Simulation summary

With GLLB-SC, we obtain for a two-dimensional (2D) nanosheet of MoO3-II (2L) a hole mass (harmonic mean over directions) of 1.355 m_e.
Calculations on MoReS4 (Cm, #8) with PW91 yield a density of states within about 0.2 eV of the Fermi level of 0.447 states/eV per atom.
With PBE, we obtain for ZrAl (P4/mmm, #123) a calculated band gap of 0.00 eV. Measurements on ZrAl (Cmcm) find a band gap of 0 eV (metallic, no gap).
Calculations on the (10-10) surface of layered hexagonal AlN (P63/mmc) (14.3 Å film) with PBE0@PBE yield a calculated smallest direct gap of 3.756 eV. In the lab, AlN (F-43m) shows a smallest direct gap of 5.93 eV (film, spectroscopic ellipsometry).
Calculations on a substitutional manganese impurity at the vanadium site (Mn_V) in CrVO3 (R3c, #161) (substitution level 1/8) with HSE06 yield a net spin moment of the cell of 6 μB and a largest spin moment on one atom of 3.796 μB.
Calculations on a two-dimensional (2D) nanosheet of δ-GaSe (P6_3mc, #186) (3L) with r2SCAN+D3(BJ)-ATM yield an electron affinity of 3.72 eV. When GaSe (phase not stated) is measured, the electron affinity is 3.35 eV.
With PBEsol, we obtain for the (10-11) surface of Sc2O3 (R-3c) (8.8 Å film) an ionization potential of 5.68 eV.
With PBE, we obtain for a neutral oxygen vacancy defect (Vac_O) (site 3 of 4) in Sn2GeSiO8 (Cmm2, #35) (24-atom supercell) a mean outward shift of the defect site's first shell of neighbours of -0.045 Å and a largest shift of a host atom of 0.313 Å.
With PET-OMat-S (machine-learned potential), we obtain for the LiCa2Mg(110) surface (Fm-3m, #225) (8.4 Å slab) a surface energy of 0.43 J/m².
Calculations on the LaRu2P2(101) surface (I4/mmm, #139) (3.8 Å slab) with r2SCAN+rVV10 yield a density of states within about 0.2 eV of the Fermi level of 0.996 states/eV per atom.
Calculations on ScInN2 (P4/mmm, #123) with LAK yield a volume of 12.4 Å³ per atom.
Calculations on a substitutional bismuth impurity at the selenium site (Bi_Se) (site 2 of 4) in TaW3Se8 (Pmm2, #25) (x_Bi = 6.25%) with PBEsol yield a density of states within about 0.4 eV of the Fermi level of 0.250 states/eV per atom.
With PBE, we obtain for Si2GeO6 (C2) a calculated band gap of 4.56 eV.
Calculations on the (010) surface of Ge2ScSbTe5 (Cm) (8.9 Å film) with PBE (remark: doubtful: it includes the strain energy of another functional's geometry) yield a surface energy of 0.18 J/m².
With PBEsol, we obtain for W substituting for Mn in Ba3Mn2O8 (R-3m) (1 in 4) a lattice constant a of 5.745 Å, a lattice constant c of 21.26 Å, a mean distance from the doped site to its 4 nearest neighbours of 1.787 Å and a change in volume per atom of 3.114 %.
Calculations on SnCSi4 (P1, #1) with PET-OMAD-S (machine-learned potential) yield a transverse speed of sound in a polycrystal of 3.766 km/s and an elastic Debye temperature of 476.5 K.
Calculations on the BaTaSbO6(11-20) surface (P312, #149) (8.1 Å slab) with HSE06@PBE yield a calculated band gap of 4.18 eV.
With LDA, we obtain for a neutral lanthanum vacancy defect (Vac_La) in LaFeSi (P4/nmm, #129) (24-atom supercell) a density of states within about 0.4 eV of the Fermi level of 0.905 states/eV per atom.
Calculations on a sheet of NbMoS4 (Cm) (2 layers) with PBE+D3(BJ) yield a mean distance to the nearest neighbour of 2.418 Å, a height between the outermost atoms of 9.025 Å and a mean spacing of the layers of 5.880 Å.
Calculations on Si6CN7 (Pm, #6) (middle pair) with PET-OMat-S (machine-learned potential) yield an interaction energy of the pair (negative for attraction) of -0.104 eV.
With PBE, we obtain for a substitutional sulfur impurity at the nitrogen site (S_N) in InBNSb (R3m, #160) (substitution level 1/7) (remark: doubtful: it includes the strain energy of another functional's geometry) a substitution energy of 0.09 eV.
Calculations on the LaYO3(11-20) surface (P3m1, #156) (3.8 Å slab) with PBE yield a surface energy of 0.88 J/m².
Calculations on a neutral barium vacancy defect (Vac_Ba) (next to 6 Bi, 9 Pd and 3 Sb) in BaPd2SbBi (Pmm2, #25) (30-atom cell, μi = μi(pure element)) with PET-OMat-S (machine-learned potential) yield a formation energy of 3.19 eV.
With PBE+D3(BJ), we obtain for Pt2Se3Te (P3m1, #156) a density of states within about 0.2 eV of the Fermi level of 0.298 states/eV per atom.